DFT results

Within PBEsol, the (11$\bar{2}$0) facet of TiTaC$_{2}$ (titanium tantalum carbide) [#166] (film thickness 7.7 Å) is found to have a surface energy per unit area of 3.8 J/m².

Within PBEsol+D3(BJ), Rb2KAsCl5F [I4mm] (remark: doubtful: it includes the strain energy of another functional's geometry) is found to have an alloy formation enthalpy from the Fm$\bar{3}$m parent compounds Rb$_{2}$KAsF$_{6}$ and Rb$_{2}$KAsCl$_{6}$ of -5.933 meV/atom.

A neutral Ti vacancy in Ba2PbTiO6 [P4mm] (40-atom cell) was studied in r2SCAN, where its computed widest DOS gap near the Fermi level E$_{F}$ equals 1.032 eV and its computed gap between the highest occupied and lowest unoccupied levels equals 0.000 eV.

A sheet of SnBi2Te4 was studied in WC, where its E$_{vac}$ − E$_{VBM}$ equals 5.1 eV.

C$_{\mathrm{N}}$ (site 2 of 4) in α-Si$_{3}$N$_{4}$ (1 of 16 replaced) was studied in HSE06, where its computed widest DOS gap near the Fermi level E$_{F}$ equals 3.790 eV and its computed gap between the highest occupied and lowest unoccupied levels equals 0.000 eV. Measurements on undoped Si3N4 (P31c) find an optical gap of 5.6 eV (powder, diffuse reflectance edge).

Within PW91, V$_{2}$FeCoPd$_{6}$Ni$_{6}$ [#121] is found to have a density of states within about 0.4 eV of the Fermi energy of 1.195 states/eV per atom, a DOS spin polarization near E$_{F}$ of -36.53 % and a largest on-site spin moment of 3.058 μB.

ordered Ge$_{1.5}$Sn$_{0.5}$SiN$_{4}$ [#6] was studied in MACE-MPA-0 (machine-learned potential), where its cell volume per atom equals 13 Å³/atom.

The (11-20) surface of GaAlP2 [P3m1] (7.7 Å film) was studied in PBE+D3(BJ), where its E$_{vac}$ − E$_{VBM}$ equals 5.6 eV.

Within PBE, In$_{3}$Al$_{2}$GaP$_{2}$As$_{4}$ [#5] is found to have a mean Ga–neighbor distance (4 nearest neighbors) of 2.471 Å and a mean Al–neighbor distance (4 nearest neighbors) of 2.476 Å.

Within LDA, YSc$_{3}$B$_{8}$ (yttrium scandium boride) [#191] is found to have a density of states within about 0.4 eV of the Fermi energy of 0.313 states/eV per atom.

Cl substituting for O in scheelite-type PbWO4 [I41/a] (1 in 16) was studied in PBEsol, where its total spin magnetic moment of the cell equals 1 μB.

Within revPBE, Hf2N2S [P63/mmc] (remark: doubtful: it includes the strain energy of another functional's geometry) is found to have an E$_{f}$ of -1.8 eV per atom.

Nb$_{\mathrm{Ta}}$ in baddeleyite-type TaNO (1 of 8 replaced) was studied in PBE, where its unit cell dimension a equals 5.005 Å, its b equals 5.064 Å, its length of lattice vector c equals 5.221 Å, its avg. dopant–NN distance (7 neighbors) equals 2.108 Å and its relative change in volume per atom equals -0.021 %.

SiGe [Iba2] was studied in PBEsol, where its density of states within about 0.4 eV of the Fermi energy equals 0.148 states/eV per atom.

The (100) surface of BaBiO2Br [I4mm] (8.1 Å film) was studied in PBEsol, where its electron affinity (EA) equals 2.8 eV.

Within optB88-vdW, V$_{\mathrm{Ga}}^{0}$ (next to 3 N and 1 P) in Ga$_{2}$NP [#160] (28-atom supercell, referenced to the pure elements) (remark: doubtful: it includes the strain energy of another functional's geometry) is found to have an E$_{f}$ of 3.0 eV.

The (1 0 0) facet of Ba-Al compound BaAl$_{4}$ [#139] (film thickness 11.4 Å) was studied in PBE, where its electron work function equals 3.5 eV.

Within PET-OMat-S (machine-learned potential), ordered Mg$_{0.5}$Cd$_{0.5}$Te [#156] is found to have an E$_{f}$ of -0.7 eV per atom.

PdNiSi$_{2}$ (palladium nickel silicide) [#31] was studied in r²SCAN+rVV10, where its density of states within about 0.2 eV of the Fermi energy equals 0.282 states/eV per atom.

A 2D form of ordered Sb$_{2}$S$_{1.5}$Se$_{1.5}$ [#31] (2 layers thick) was studied in r²SCAN+D3(BJ), where its electron affinity (EA) equals 4.2 eV.

Within vdW-DF2, a 2D form of alpha-MoO$_{3}$ [#62] (1L) is found to have a CBM effective mass of 0.64 m_0.

A 2D form of ordered FeS$_{0.5}$Se$_{0.5}$ [#99] (2 layers thick) was studied in rev-vdW-DF2 (remark: doubtful), where its density of states within about 0.2 eV of the Fermi energy equals 0.622 states/eV per atom.

Ta$_{\mathrm{W}}$ in Li$_{2}$WO$_{4}$ (lithium tungsten oxide) [#227] (1 of 4 replaced) was studied in SCAN, where its total spin magnetic moment of the cell equals 1 μB and its largest on-site spin moment equals 0.159 μB.

Within PBEsol, Mn$_{\mathrm{Ti}}$ in rock-salt TiC [#225] (1 of 16 replaced) is found to have a density of states within about 0.4 eV of the Fermi energy of 0.189 states/eV per atom, a DOS spin polarization near E$_{F}$ of 5.75 %, a total spin magnetic moment of the cell of 2.429 μB and a largest on-site spin moment of 1.960 μB.

Within HSE06, AgAlSSe(0 1 0) [#9] (film thickness 12.2 Å) is found to have an electron affinity (EA) of 3.7 eV.

Within PW91, SeS$_{3}$ [#229] is found to have a density of states within about 0.4 eV of the Fermi energy of 0.468 states/eV per atom.

Within PBE, Re substituting for W (next to 4 V and 4 W) in NbVW2 [P2/m] (12.5% Re) is found to have a density of states within about 0.4 eV of the Fermi energy of 0.713 states/eV per atom.

A slab cut parallel to the (10$\bar{1}$0) plane of Pd (thickness of about 14 Å, with substitution of the outermost Pd by Ag) was studied in PW91, where its density of states within about 0.2 eV of the Fermi energy equals 1.862 states/eV per atom.

CoTiO3 [R-3] was studied in PBEsol+U, where its magnetization M equals 0.6 μB/atom.

Within PBEsol, Rh2O3(II)-type In$_{2}$O$_{3}$(1 0 0) (film thickness 4.0 Å) is found to have an electron affinity (EA) of 5.2 eV. In the lab, In2O3 (Ia-3) shows an electron affinity of 4.5 eV.

the Pd-Au compound PdAu$_{3}$ [#139] was studied in PET-OMAD-S (machine-learned potential), where its cell volume per atom equals 16 Å³/atom.

Within PBE+D3(BJ), a 2D form of Sb$_{2}$Se$_{2}$Te [#166] (3 layers thick) is found to have a cleavage energy of 0.4 J/m².